Simulation summary

Ba2ZrSnO6 in Fm-3m by DFT-PBEsol -> volume 14.3 Å^3/atom
MoPt2Si2Ge in Pmc21 by DFT-r2SCAN -> volume 15.1 Å^3/atom
T-yttrium orthoniobate by DFT-PBEsol -> volume 12.1 Å^3/atom; vs experiment: YNbO4 (C2/c): volume 12.22 Å³/atom (diffraction)
Fe3Pt in R-3m by PET-OMat-S (machine-learned potential) -> volume 13.1 Å^3/atom; vs experiment: Fe3Pt (Pm-3m): volume 12.97 Å³/atom (diffraction)
HfTiNbMn3 in I4/mmm, #139 by DFT-r2SCAN (remark: doubtful) -> volume 14.8 Å^3/atom
RbNa2H3 in Immm, #71 by DFT-r2SCAN -> volume 18.3 Å^3/atom
CuZnBi in Cmcm, #63 by vdW-DF2 -> volume 23.7 Å^3/atom
ordered Ba1.5Sr0.5VO4 in Amm2, #38 by PET-OMat-S (machine-learned potential) -> volume 15.4 Å^3/atom
Pb4TeSO10 in Cm, #8 by MACE-MPA-0 (machine-learned potential) -> volume 17.9 Å^3/atom
Ag2SnTe3 in Cmc21, #36 by DFT-r2SCAN -> volume 33.7 Å^3/atom
Ni3CuAl2 in P4/mmm, #123 by DFT (LDA) -> volume 11.1 Å^3/atom
Zr2Ir2FeCo in C2/m, #12 by MACE-MPA-0 (machine-learned potential) -> volume 15.7 Å^3/atom
Au2GaTe3 in Cc, #9 by PET-OMAD-S (machine-learned potential) -> volume 29.6 Å^3/atom
Sr2Ir2Sn in C2/c by DFT-PBEsol -> volume 24.1 Å^3/atom
V2Fe5Pt in C222 by MACE-MPA-0 (machine-learned potential) -> volume 12.5 Å^3/atom
V3CoNi2 in P4/mmm, #123 by DFT-PBEsol -> volume 11.4 Å^3/atom
Mn2GaGe in I4mm, #107 by MACE-MPA-0 (machine-learned potential) -> volume 13.7 Å^3/atom
Ta8AgAu3 in P1, #1 by PET-OMat-S (machine-learned potential) -> volume 18.1 Å^3/atom
Hf5NbFe4 in P4/mmm, #123 by PET-OMat-S (machine-learned potential) -> volume 16.4 Å^3/atom
Nb4Ru in C2/m, #12 by DFT-r2SCAN -> volume 17.0 Å^3/atom
Sc2RhPd in Immm, #71 by BEEF-vdW -> volume 17.7 Å^3/atom
Ni3AuC in R-3m, #166 by DFT-r2SCAN (remark: doubtful) -> volume 11.1 Å^3/atom
Sn3SiSeO7 in C2, #5 by DFT-PBEsol -> volume 14.0 Å^3/atom
Bi3InS6 in P21/m, #11 by DFT-PBEsol -> volume 23.6 Å^3/atom
rubidium hexachlorohafnate in R-3, #148 by PET-OMat-S (machine-learned potential) -> volume 31.5 Å^3/atom
Fr2BiF6 in P-3m1, #164 by DFT-PBEsol -> volume 21.3 Å^3/atom
Ti3TaIn2 in P4/mmm, #123 by r²SCAN+SOC -> volume 18.5 Å^3/atom
Y2Sc4AsS5 in P1, #1 by DFT-HSE06 -> volume 19.2 Å^3/atom
BaMg2Au in R3m, #160 by PET-OMAD-S (machine-learned potential) -> volume 29.0 Å^3/atom
vanadyl molybdate in Cm, #8 by DFT-r2SCAN -> volume 11.9 Å^3/atom; vs experiment: VMoO5 (P4/n): volume 13.30 Å³/atom (diffraction)
LiScZrCoCu2Al3 in Pm, #6 by HISS+SOC -> volume 15.7 Å^3/atom
ScTiNi6 in P4/mmm, #123 by MACE-MPA-0 (machine-learned potential) -> volume 12.3 Å^3/atom